Calculated properties

| crystal | symmetry | case | functional | remark | result | lab value |
|---|---|---|---|---|---|---|
| AlLuO$_{3}$ | R3m, no. 160 | same cell size and shape as BiAlO$_{3}$ | rSCAN | - | electron effective mass 0.41 m_e | - |
| CuO | R3m, no. 160 | - | DFT-PBEsol | - | density of states within about 0.2 eV of the Fermi level 1.165 states/eV per atom | - |
| BaSr2Bi2O6 | I4/mmm | - | r2SCAN+D3(BJ)-ATM | - | calculated band gap 0.82 eV | - |
| C$_{6}$HBr$_{2}$N$_{3}$O$_{6}$ | C2, no. 5 | under an applied pressure of 1.5 GPa | rVV10 | doubtful | hole mass (harmonic mean over directions) 2.332 m_e | - |
| F$_{6}$TiY | Fm$\bar{3}$m, no. 225 | biaxial ε$_{∥}$ = -0.5%, (110) plane | PET-OMat-S (machine-learned potential) | - | volume 18.0 Å³/atom | - |
| B$_{2}$GaP$_{2}$Sb | P3m1, no. 156 | - | WC+SOC | doubtful: the gap is so narrow that the bands may be crossed or inverted | calculated smallest direct gap 0.334 eV | - |
| HRhS2 | Pmn21 | - | r2SCAN+rVV10 | - | hole mass (harmonic mean over directions) 0.884 m_e | - |
| Al$_{3}$Ta$_{4}$ | I4/mmm, no. 139 | - | DFT-PBEsol | - | volume 17.1 Å³/atom | - |
| CuNiSiSr | R3m, no. 160 | - | hybrid DFT (HSE06) | - | calculated band gap 0.00 eV | - |
| NiO$_{8}$Re$_{2}$ | P$\bar{3}$, no. 147 | spin-parallel state | r2SCAN+rVV10 | - | volume 15.0 Å³/atom | - |
| BaZn2As2 | P-3m1 | - | optB88-vdW | - | volume 24.6 Å³/atom | BaZn2As2 (Pnma): volume 23.19 Å³/atom (diffraction) |
| GaNOZn | Pca2$_{1}$, no. 29 | uniaxial strain ∥ [100]: +1.5% | DFT (r2SCAN) | - | longest distance from Ga to its first shell of neighbours 1.938 Å; mean transverse strain -0.445 % | - |
| Na2H4InO4F | P4/nmm | - | DFT-PBEsol | - | volume 12.5 Å³/atom | - |
| Rh2Al3 | I4/mmm | - | DFT-PBEsol | - | formation energy -0.87 eV/atom | - |
| Cs$_{2}$PbSe$_{6}$Sn | P1, no. 1 | biaxial ε$_{∥}$ = +2%, (001) plane | hybrid DFT (HSE06) | doubtful: it relaxed to a cell whose proportions differ from the given one's by over 8% | volume 38.8 Å³/atom | - |
| CdO$_{3}$Sn | R32, no. 155 | same cell size and shape as ZnSnO$_{3}$ | DFT-PBEsol | doubtful | static dielectric constant 10.3 | - |